Relaxed structures from a DFT study of vanadium (V, which isn't a vacancy) on Te's site in TeO2 (P41212)

They can include metastable forms and reference structures, such as a clean host or a free molecule. Learned potentials proposed many of the starting structures, and made any amorphous part.

A periodic cell (O32Te15V, net moment 1 μB), relaxed in DD-RSH-CAM with forces of up to 0.18 eV/Å left:
48
Lattice="-9.6885 0 0 0 -9.6885 0 -4.8443 -4.8443 7.7035" pbc="T T T"
Te -4.672 -9.52 0.008
V -9.209 -9.209 0.001
Te -4.657 -4.656 0
O -3.11 -5.991 0.536
O -3.16 -1.143 0.522
O -7.941 -5.922 0.567
O -8.395 -1.094 0.561
O -4.117 -8.406 1.372
O -8.919 -8.286 1.402
O -9.056 -3.571 1.412
O -4.116 -3.563 1.384
Te -2.59 -7.095 1.927
Te -7.615 -2.185 1.855
Te -2.604 -2.227 1.917
Te -7.398 -7.027 1.954
O -6.224 -10.374 2.467
O -11.027 -10.341 2.465
O -10.961 -5.555 2.475
O -6.082 -5.493 2.464
O -8.634 -11.423 3.317
O -3.754 -11.433 3.277
O -3.702 -6.584 3.305
O -8.492 -6.526 3.355
Te -9.882 -9.834 3.824
Te -5.077 -9.921 3.852
Te -9.855 -5.011 3.852
Te -4.991 -5.038 3.879
O -6.587 -8.596 4.427
O -11.429 -8.544 4.398
O -6.579 -3.788 4.387
O -11.369 -3.646 4.35
O -5.531 -11.067 5.237
O -10.337 -10.924 5.24
O -5.497 -6.18 5.24
O -10.399 -6.115 5.23
Te -7.029 -12.457 5.849
Te -11.872 -12.24 5.752
Te -11.939 -7.434 5.777
Te -7.072 -7.447 5.787
O -13.249 -8.961 6.332
O -8.406 -8.96 6.32
O -8.414 -4.212 6.293
O -13.127 -4.075 6.305
O -5.934 -13.237 7.141
O -10.763 -12.782 7.136
O -10.834 -7.954 7.168
O -5.986 -8.003 7.181
Te -14.365 -9.515 7.695

A periodic cell (O32Te15V, charge -1, net moment 2 μB), relaxed in DD-RSH-CAM with forces of up to 0.13 eV/Å left:
48
Lattice="-9.6885 0 0 0 -9.6885 0 -4.8443 -4.8443 7.7035" pbc="T T T"
Te -4.649 -4.651 0
O -8.27 -1.19 0.518
O -3.121 -1.125 0.524
O -8.017 -5.969 0.568
O -3.116 -5.986 0.558
O -4.126 -8.403 1.371
O -9.023 -3.611 1.425
O -4.114 -3.538 1.371
O -8.937 -8.339 1.468
Te -7.538 -7.159 1.933
Te -2.589 -7.101 1.942
Te -7.575 -2.227 1.867
Te -2.585 -2.217 1.917
O -6.219 -10.351 2.477
O -11.011 -10.346 2.464
O -10.946 -5.56 2.462
O -6.061 -5.49 2.476
O -8.627 -11.437 3.3
O -3.754 -11.419 3.266
O -3.678 -6.582 3.332
O -8.524 -6.543 3.38
Te -5.063 -9.898 3.847
Te -9.851 -9.849 3.833
Te -9.847 -5.011 3.846
Te -5.002 -4.995 3.864
O -11.348 -3.627 4.306
O -11.419 -8.523 4.388
O -6.549 -8.547 4.439
O -6.587 -3.751 4.381
O -5.538 -11.03 5.234
O -10.314 -10.903 5.247
O -10.423 -6.083 5.241
O -5.49 -6.104 5.292
Te -7.064 -12.406 5.828
Te -11.951 -12.338 5.763
Te -11.945 -7.43 5.772
Te -7.045 -7.404 5.806
O -13.106 -4.095 6.221
O -13.237 -8.98 6.345
O -8.37 -8.942 6.349
O -8.423 -4.196 6.289
O -10.769 -12.82 7.13
O -5.993 -13.09 7.154
O -10.827 -7.951 7.154
O -5.955 -7.947 7.192
Te -9.529 -14.352 7.702
V -14.171 -14.197 7.655
Te -14.356 -9.54 7.702

A periodic cell (O32Te15V, charge -2, net moment 1 μB), relaxed in DD-RSH-CAM with forces of up to 0.17 eV/Å left:
48
Lattice="-9.6885 0 0 0 -9.6885 0 -4.8443 -4.8443 7.7035" pbc="T T T"
Te -9.497 -4.692 0.007
O -7.932 -6.074 0.428
O -3.114 -5.964 0.497
O -7.993 -1.086 0.499
O -3.147 -1.118 0.533
O -8.971 -8.433 1.268
O -4.129 -8.386 1.338
O -4.128 -3.49 1.284
O -8.868 -3.615 1.381
Te -7.471 -7.125 1.881
Te -2.617 -7.083 1.88
Te -2.644 -2.252 1.919
Te -7.456 -2.145 1.878
O -6.201 -5.526 2.279
O -11.058 -10.331 2.474
O -11.01 -5.502 2.469
O -6.227 -10.207 2.582
O -8.629 -11.386 3.236
O -8.6 -6.559 3.234
O -3.791 -11.454 3.268
O -3.742 -6.659 3.271
Te -9.868 -9.817 3.792
Te -9.86 -4.995 3.819
Te -4.986 -9.796 3.896
Te -5.218 -5.179 3.852
O -6.662 -3.703 4.337
O -11.323 -3.628 4.325
O -11.428 -8.498 4.397
O -6.175 -8.293 4.585
O -10.315 -10.879 5.21
O -5.541 -10.941 5.243
O -10.41 -6.076 5.221
Te -11.953 -12.325 5.761
Te -7.04 -12.329 5.794
Te -11.965 -7.376 5.751
Te -6.714 -7.098 5.951
O -8.451 -8.771 6.217
O -13.084 -4.097 6.235
O -13.314 -8.908 6.301
O -8.386 -4.183 6.297
O -5.402 -5.862 6.81
O -5.904 -12.915 7.088
O -10.75 -12.795 7.108
O -10.907 -7.905 7.163
O -6.095 -8.214 7.322
V -14.187 -14.259 7.581
Te -9.478 -9.412 7.565
Te -9.514 -14.348 7.676

A periodic cell (O32Te15V, charge -3, net moment 2 μB), relaxed in DD-RSH-CAM with forces of up to 0.10 eV/Å left:
48
Lattice="-9.6885 0 0 0 -9.6885 0 -4.8443 -4.8443 7.7035" pbc="T T T"
Te -9.514 -4.683 0.028
O -7.93 -6.032 0.41
O -3.127 -5.978 0.512
O -3.08 -1.091 0.495
O -7.986 -1.063 0.59
O -4.093 -3.457 1.217
O -4.127 -8.403 1.334
O -8.936 -8.294 1.398
O -8.897 -3.587 1.397
Te -7.511 -7.123 1.864
Te -2.612 -7.087 1.894
Te -2.612 -2.261 1.864
Te -7.437 -2.158 1.918
O -6.163 -5.357 2.191
O -10.932 -10.308 2.384
O -10.995 -5.52 2.475
O -6.185 -10.224 2.614
O -3.73 -11.436 3.222
O -8.575 -11.381 3.303
O -3.748 -6.652 3.265
O -8.533 -6.455 3.271
Te -9.834 -9.806 3.802
Te -5.26 -5.145 3.812
Te -9.858 -4.979 3.833
Te -4.949 -9.805 3.927
O -11.365 -3.667 4.334
O -11.454 -8.487 4.39
O -6.698 -3.667 4.351
O -6.123 -8.333 4.611
O -10.361 -10.883 5.166
O -10.402 -6.081 5.225
O -5.496 -10.984 5.256
Te -11.985 -7.366 5.75
Te -12.028 -12.388 5.774
Te -7.075 -12.304 5.811
Te -6.644 -7.083 5.94
O -8.526 -8.887 6.167
O -13.353 -8.88 6.311
O -8.437 -4.155 6.272
O -13.126 -4.104 6.258
O -5.232 -6.066 6.617
O -6.009 -12.971 7.127
O -10.772 -12.826 7.112
O -10.931 -7.919 7.161
O -6.181 -8.275 7.346
Te -9.52 -9.443 7.561
V -14.279 -14.29 7.674
Te -9.535 -14.344 7.67

A periodic cell (O32Te15V, charge -1), relaxed in DD-RSH-CAM with forces of up to 0.48 eV/Å left:
48
Lattice="-9.6885 0 0 0 -9.6885 0 -4.8443 -4.8443 7.7035" pbc="T T T"
V -8.957 -9.479 0.104
O -7.981 -5.999 0.511
O -3.111 -5.938 0.485
O -7.89 -1.176 0.514
O -3.303 -1.165 0.563
O -4.137 -8.355 1.326
O -8.956 -3.576 1.307
O -8.892 -8.376 1.407
O -4.155 -3.596 1.419
Te -2.618 -7.062 1.882
Te -7.419 -7.013 1.955
Te -7.493 -2.288 1.974
Te -2.668 -2.189 1.959
O -6.155 -5.416 2.394
O -10.975 -5.508 2.466
O -6.3 -10.386 2.557
O -11.256 -10.299 2.628
O -8.823 -11.433 3.107
O -3.721 -6.54 3.232
O -3.876 -11.463 3.295
O -8.531 -6.487 3.335
Te -9.934 -9.852 3.831
Te -5.106 -4.911 3.839
Te -5.1 -9.843 3.857
Te -9.897 -4.951 3.853
O -6.594 -3.672 4.302
O -6.637 -8.561 4.406
O -11.38 -8.457 4.409
O -11.437 -3.622 4.358
O -5.576 -6.195 5.071
O -10.427 -6.043 5.248
O -10.411 -10.907 5.261
O -5.475 -10.899 5.31
Te -11.965 -12.215 5.761
Te -11.951 -7.402 5.797
Te -7.068 -7.385 5.77
Te -7.047 -12.276 5.857
O -13.218 -8.982 6.274
O -8.436 -8.88 6.329
O -8.459 -4.181 6.275
O -13.282 -4.008 6.301
O -10.865 -12.762 7.141
O -5.94 -8.001 7.101
O -10.857 -7.926 7.191
Te -14.362 -9.511 7.632
Te -9.545 -14.331 7.672
Te -9.505 -9.494 7.691
O -5.564 -5.155 7.676

A periodic cell (O32Te15V, charge -2, net moment 3 μB), relaxed in DD-RSH-CAM with forces of up to 0.16 eV/Å left:
48
Lattice="-9.6885 0 0 0 -9.6885 0 -4.8443 -4.8443 7.7035" pbc="T T T"
V -9.527 -9.507 0.049
Te -9.511 -4.719 0.017
Te -4.657 -4.654 0.013
O -8.046 -1.224 0.517
O -3.083 -1.102 0.509
O -8.067 -6.016 0.566
O -3.126 -5.967 0.571
O -4.167 -8.384 1.349
O -4.113 -3.506 1.35
O -8.993 -3.622 1.415
O -9.016 -8.358 1.613
Te -7.61 -7.222 1.943
Te -2.593 -7.112 1.928
Te -7.478 -2.263 1.878
Te -2.547 -2.195 1.894
O -10.924 -10.356 2.379
O -10.909 -5.6 2.449
O -6.147 -10.369 2.479
O -6.049 -5.47 2.468
O -8.572 -11.434 3.285
O -3.683 -11.37 3.26
O -3.662 -6.578 3.325
O -8.483 -6.5 3.424
Te -9.817 -9.878 3.824
Te -5.028 -9.877 3.86
Te -9.864 -5.012 3.861
Te -5.024 -4.985 3.88
O -11.413 -3.715 4.304
O -6.566 -8.59 4.447
O -11.433 -8.53 4.376
O -6.598 -3.769 4.44
O -5.499 -11.035 5.214
O -10.35 -10.943 5.184
O -5.525 -6.154 5.256
O -10.418 -6.104 5.251
Te -12.109 -12.484 5.768
Te -7.114 -12.338 5.828
Te -11.959 -7.447 5.766
Te -7.061 -7.415 5.79
O -13.278 -4.165 6.137
O -13.256 -9 6.342
O -8.385 -8.966 6.348
O -8.503 -4.135 6.278
O -10.902 -12.931 7.146
O -10.841 -7.984 7.145
O -6.111 -12.903 7.218
O -5.975 -7.934 7.189
Te -9.574 -14.35 7.694

A periodic cell (O32Te15V, charge -2, net moment 3 μB), relaxed in HSE06 with forces of up to 0.18 eV/Å left:
48
Lattice="-9.6885 0 0 0 -9.6885 0 -4.8443 -4.8443 7.7035" pbc="T T T"
V -9.545 -9.527 0.049
Te -9.533 -4.737 0.014
Te -4.685 -4.682 0.013
O -8.062 -6.053 0.53
O -3.115 -5.995 0.546
O -8.038 -1.23 0.48
O -3.069 -1.122 0.478
O -4.183 -8.408 1.377
O -9.001 -3.646 1.439
O -4.121 -3.527 1.369
O -9.022 -8.392 1.625
Te -7.589 -7.243 1.946
Te -2.567 -7.146 1.927
Te -7.462 -2.272 1.864
Te -2.521 -2.215 1.886
O -10.895 -10.341 2.346
O -10.885 -5.593 2.422
O -6.037 -5.468 2.433
O -6.127 -10.351 2.454
O -8.546 -11.452 3.312
O -3.659 -11.383 3.282
O -3.643 -6.586 3.344
O -8.459 -6.515 3.452
Te -9.8 -9.867 3.836
Te -5.002 -9.849 3.858
Te -9.84 -4.988 3.86
Te -5.012 -4.966 3.868
O -11.427 -3.689 4.276
O -6.579 -8.561 4.424
O -11.44 -8.509 4.355
O -6.614 -3.74 4.41
O -5.486 -11.008 5.24
O -10.343 -10.929 5.223
O -10.413 -6.077 5.278
O -5.508 -6.121 5.291
Te -12.133 -12.455 5.765
Te -7.117 -12.325 5.841
Te -11.99 -7.424 5.768
Te -7.081 -7.384 5.799
O -13.308 -4.172 6.126
O -13.279 -9.016 6.313
O -8.404 -8.973 6.33
O -8.524 -4.141 6.257
O -10.936 -12.927 7.178
O -10.865 -7.972 7.169
O -5.993 -7.923 7.219
O -6.112 -12.894 7.256
Te -9.593 -14.376 7.698
